Computed values

Calculations on molybdic anhydride in Pm with HSE06 yield a calculated band gap of 0.94 eV. In experiments on MoO3 (orthorhombic alpha-MoO3, Pnma), the band gap is 3.2 eV.

With HSE06, we obtain for LaAcCl6 in P-6 a calculated band gap of 6.02 eV.

With rev-vdW-DF2, we obtain for CsAs4O6F in P1 a calculated band gap of 3.06 eV.

With r2SCAN+rVV10, we obtain for CuLuPbS3 in Cmcm a calculated band gap of 1.66 eV.